| Crystal | Symmetry | Case | experiment | Method | Remark | Result |
|---|---|---|---|---|---|---|
| MgNiSe2 | Cm | - | - | PBE | - | volume per atom 22.5 Å3/atom |
| YLuO3 | P-3m1 | -0.5% biaxial strain in the (0001) plane | - | PBEsol | - | energy difference ΔE with respect to the unstrained lattice 0.689 meV per atom; mean in-plane normal stress in the tension-positive convention -1.585 GPa |
| GdOs2Pd2B4 | P42 | - | - | PBE+U | - | volume per atom 13.1 Å3/atom |
| BaZrGe2O7 | Imma | - | - | PBE | - | theoretical direct band gap 2.264 eV |
| MgCdTe2 | P4/mmm | -1.5% uniaxial strain parallel to [001] | - | PBEsol | - | volume per atom 26.6 Å3/atom |
| Ba2PbSnO6 | P4/mmm | +1% uniaxial strain parallel to [110] | - | PBEsol | - | volume per atom 14.9 Å3/atom |
| GeSi11 | Pmm2 | - | - | PET-OMAD-S (machine-learned potential) | without LO-TO splitting | highest phonon wavenumber at q = 0 (without LO–TO splitting) 501 cm^-1 |
| Ba2Cu2PSb | P-6m2 | +3% biaxial (0001) strain at constant perpendicular cell length | - | PBEsol | - | ⟨dNN⟩ 2.856 Å; shortest Cu nearest-neighbour distance 2.585 Å; distance from Cu to its farthest first-shell neighbor 2.585 Å |
| NiSnV2O8 | C2/m | - | - | rSCAN | - | net magnetic moment μ 0.17 μB per atom |
| MnPdGe | P-62m | - | volume = 15.17 Å³/atom (diffraction) | PBE | - | volume per atom 15.0 Å3/atom |
| PdTaNbS6 | - | sheet, +6% uniaxial strain along the shortest lattice vector, other dimensions fixed | - | PET-MAD-S 1.6 (machine-learned potential) | - | energy difference ΔE with respect to the unstrained lattice 35.00 meV per atom; uniaxial stress (tension positive) 5.560 N/m |
| La2PtO4 | I4/mmm | - | - | PBEsol | - | volume per atom 14.8 Å3/atom |